Be4B (P4/nmm): calculated and measured properties

Longitudinal speed of sound. Experiment gives 12.75 km/s (ceramic, contains BeO and BeB2 impurities, some porosity) and 12.42 km/s (ceramic, 1.5% voids). Calculations give 13.4 km/s with r2SCAN.

Lattice constant a. Experiment gives 3.365 Å (tetragonal), 3.369 Å (diffraction) and 3.38 Å (295 K). Calculations give 3.337 Å with PBEsol, 3.37 Å with revPBE, 3.302 Å with LDA, 3.349 Å with PBE, 3.344 Å with r2SCAN, 3.339 Å with HSE06, 3.324 Å with r2SCAN+D3, 3.344 Å with optB86b-vdW, 3.342 Å with optB88-vdW, 3.335 Å with MS2, 3.358 Å with vdW-DF-cx, 3.338 Å with PBE0, 3.34 Å with r2SCAN+D4 and 3.286 Å with HSE06+D3.

Density. In the lab it is 2.1 g/cm³ (pycnometry) and 1.94 g/cm³ (tetragonal, theoretical density). Calculations give 1.98 g/cm³ with r2SCAN and 1.98 g/cm³ with PBE.

Shear modulus. Measurements give 135 GPa (ceramic, contains BeO and BeB2 impurities and some porosity). Calculations give 145 GPa with BLYP, 153 GPa with PBEsol, 161 GPa with LDA, 152 GPa with revTPSS, 145 GPa with RPBE, 151 GPa with PBE, 150 GPa with vdW-DF2, 152 GPa with AM05, 157 GPa with PBE0, 161 GPa with HSE06, 151 GPa with vdW-DF3-opt2, 167 GPa with r2SCAN+D3, 154 GPa with BEEF-vdW and 160 GPa with r2SCAN.

Transverse speed of sound. Experiment gives 8.38 km/s (ceramic, contains BeO and BeB2 impurities, some porosity). Calculations give 8.99 km/s with r2SCAN.

Lattice constant c. Experiment gives 7.06 Å (295 K) and 7.05 Å (diffraction). Calculations give 7.009 Å with SCAN, 7.005 Å with PBE0, 7.016 Å with r2SCAN, 6.892 Å with HSE06+D3, 7.005 Å with HSE06, 7 Å with PBE, 7.002 Å with BLYP, 6.808 Å with revPBE+D3, 7.059 Å with RPBE, 7.02 Å with r2SCANh, 6.948 Å with r2SCAN+D3, 6.988 Å with vdW-DF3-opt2, 6.893 Å with LDA and 6.978 Å with PBEsol.